formula	space group	system	observed	method	remark	result
ordered Sn₀.₁₂₅Si₀.₈₇₅C	Pm, no. 6	-	-	GFN1-xTB (tight binding)	-	longitudinal wave velocity of the polycrystalline aggregate 9.915 km/s; transverse sound velocity vt of the polycrystalline aggregate 5.806 km/s; elastic Debye temperature θD 849.1 K
B4 MgO	-	-2.4% [1-100] uniaxial strain	unstrained MgO (rocksalt, Fm-3m): highest zone-centre phonon 396 cm⁻¹ (single crystal, 300 K, infrared spectroscopic ellipsometry)	DFT (PBEsol)	without LO-TO splitting	highest phonon wavenumber at q = 0 (without LO–TO splitting) 534 cm^-1
rutile RhO₂	-	under uniaxial strain of +2.25% in the [110] direction, other dimensions fixed	-	DFT (LDA)	-	electronic density of states near the Fermi level (within about 0.2 eV) 0.598 states/eV per atom; strain energy 8.278 meV per atom; σ (uniaxial, tension positive) 11.07 GPa
Y₄GaN₅	R-3m, no. 166	-	-	DFT (PBE)	-	calculated band gap 0.6 eV